GGA-PBEsol predicts that Na<sub>2</sub>PdH<sub>2</sub> (I4/mmm) has an electrical resistivity at 300 K of 18.3 μΩ cm. GGA-PBEsol gives loellingite iron diarsenide (+1.5% uniaxial strain along [100]) a volume per atom of 14.8 Å³/atom. When unstrained FeAs2 (Pnnm) is measured, the volume is 15.19 Å³/atom (diffraction). PET-OMat-S (machine-learned potential) gives lithium arsenide (P6<sub>3</sub>/mmc) (+1% uniaxial strain along [0001]) a volume per atom of 16.2 Å³/atom. In the lab, unstrained Li3As (P63/mmc) shows a volume of 16.27 Å³/atom (diffraction). HSE06 hybrid DFT gives zinc-blende InP (F-43m) a theoretical smallest valence-to-conduction band gap at the same k-point of 1.490 eV. In the lab, InP (F-43m) shows a band gap of 1.34 eV (298 K).